First-principles data

At the isotropic Eliashberg theory in r2SCAN level, LaNiGe₂ (Cmcm) shows a superconducting Tc within the isotropic approximation to Eliashberg theory of 0.3 K.
According to Boltzmann equation in r2SCAN, Li₂Ga₇ (R3m) (temperature: 300) has an avg. lattice thermal conductivity (LTC) at 300 K with the r2SCAN meta-GGA of 1.33 W/m-K, a lattice thermal conductivity along the least conductive direction at 300 K (BTE, r2SCAN) of 1.29 W/m-K, a max/min LTC anisotropy at 300 K (DFT-r2SCAN + BTE) of 1.04, a mean phonon Γ/ω at 300 K (r2SCAN BTE) of 5.28 % and a fractional contribution of intermode tunnelling to κph at T = 300 K from the phonon Boltzmann equation in r2SCAN of 20.83 %.
At the r2SCAN+U level, Ba₃MnO₅ (I4/mcm) shows a volume per atom of 17 A^3/atom.
According to r2SCAN, from the optical spectrum, CoNiSi₄ (P4/mmm) has an intraband plasma frequency of 5.80 eV.
At the r2SCAN level, Pd₅Se₂ (C2/c) shows a volume per atom of 16 A^3/atom.
According to Meep, on r2SCAN+U with the gap of HSE06, Y₃CuO₆ (P1̄) has an extinction ratio of the wire grid at 365 nm of 9.5 dB and a transmission of the wire grid at 365 nm of 75 %.
According to r2SCAN, Sr₂Ag₅Cd₅ (Pmmm) has a bulk modulus B0 of 59 GPa.
According to r2SCAN+rVV10, the (011̄3) In₂Sb₄Se₉ surface (P3̄c1) (remark: perhaps lowered by a distortion) has a specific surface energy of 0.3 J/m2.
According to r2SCAN, MgIn₂N₂ (R3̄m) has an enthalpy of formation of -0.4 eV/atom.
In experiments on Cu2CdSiS4 (Pmn21), the volume is 19.24 Å³/atom (diffraction). At the HSE06 level, Cu₂CdSiS₄ (I4̄2m) shows a volume per atom of 19 A^3/atom.
At the Boltzmann equation in r2SCAN level, lanthanum lutetium oxide (LaLuO₃) (Pnma) shows a fractional contribution of intermode tunnelling to κph at T = 300 K from the phonon Boltzmann equation in r2SCAN of 16.40 %, a max/min LTC anisotropy at 300 K (DFT-r2SCAN + BTE) of 1.04, a minimum over directions of the r2SCAN lattice thermal conductivity (LTC) at 300 K of 2.76 W/m-K, a mean phonon Γ/ω at 300 K (r2SCAN BTE) of 4.08 % and a mean κ_lat at T = 300 K obtained by solving the phonon Boltzmann equation with r2SCAN force constants of 2.81 W/m-K.
At the r2SCAN level, MoRu₃ (P6̄m2) shows a ρ(300 K) for 8 nm × 8 nm wire (r2SCAN, SOC-corrected where applicable) of 22.0 μΩ·cm, a r2SCAN Drude scattering time τ of electrons at 300 K, including any SOC correction of 5.5 fs, a phonon-limited resistivity at 77 K from the Ziman formula (r2SCAN, including any spin-orbit correction) of 2.37 μΩ·cm, a plasma frequency (r2SCAN, with any SOC correction) of 7.09 eV, a relative increase in electron-phonon resistivity with temperature at 300 K in r²SCAN (spin-orbit correction included, if any) of 0.369 % per K and a resistivity along the most resistive direction divided by that along the least resistive (r²SCAN, any spin-orbit correction included) of 1.37.
At the r2SCAN level, In₆TeO₁₂ (R3̄) shows a κph,a (300 K, r2SCAN BTE) of 4.56 W/m-K, a κL along b at 300 K (r2SCAN, phonon BTE) of 4.56 W/m-K, a lattice contribution to the c-axis thermal conductivity at 300 K from Boltzmann transport theory at the r2SCAN level of 6.09 W/m-K, a κ-weighted median phonon MFP (r2SCAN, BTE, 300 K) of 65.7 nm, an isotopically pure average lattice thermal conductivity at 300 K (r2SCAN, BTE) of 5.08 W/m-K and a four-phonon contribution to the total scattering rate of heat-carrying phonons at 300 K (BTE, r2SCAN) of 15.5 %.
According to r2SCAN+rVV10, the (0001) Y₃N₂ surface (R3̄m) has a workfunction of 3.6 eV.
According to HSE06, dicadmium stannate (Cd₂SnO₄) (Pbam) has a calculated energy band gap of 2.0 eV.
At the r2SCAN level, PrVGe₃ (P6₃/mmc) (remark: 4f moments left out) shows a maximum local moment m_max of 1.55 μB, a Js of 0.00 T, a magnitude of the spin polarisation P at the Fermi energy of 0.00 % and a magnetic energy difference ΔE = E_other − EFM (lowest-energy other order) of -141 meV per magnetic atom.
At the r2SCAN level, Sc₄TaRu₅ (P4/mmm) shows a shear modulus of 77 GPa and a Young's modulus of 202 GPa.
According to r2SCAN+U, Ni₂Co(PO₄)₂ (P2₁) has a maximum local moment m_max of 2.60 μB, a Js of 0.00 T and a magnetic energy difference ΔE = E_other − EFM (lowest-energy other order) of -6 meV per magnetic atom.
According to r2SCAN, Co₂NiGe₂ (Pmma) has an enthalpy of formation of -0.1 eV/atom.
At the HSE06 level, yttrium oxyorthogermanate (Y₂GeO₅) (C2/c) shows a calculated energy band gap of 5.9 eV.
According to r2SCAN+rVV10, Cu₂ZnGeTe₃S (Cm) has a total magnetic moment per atom of 0.0 μB/atom.
At the r2SCAN level, Li₄ZnGa (Cmcm) shows a volume per atom of 15 A^3/atom.
At the at 0 K, the Pockels tensor level, tetrachlorogermane (GeCl₄) (P2₁/c) shows a max. clamped EO coefficient rij of 0.00 pm/V, a clamped (n³r/ε)_max with ε along the field of 0.00 pm/V and a largest product of refractive index cubed and clamped Pockels coefficient of 0.00 pm/V.
According to HSE06, ScSbS3 (P21/m) has a calculated energy band gap of 1.5 eV.